YbNiB4 (Pbam): theory against experiment

Volume
- calculated, r²SCAN: 9.28 Å³/atom
- lab: 9.40 Å³/atom (295 K, diffraction)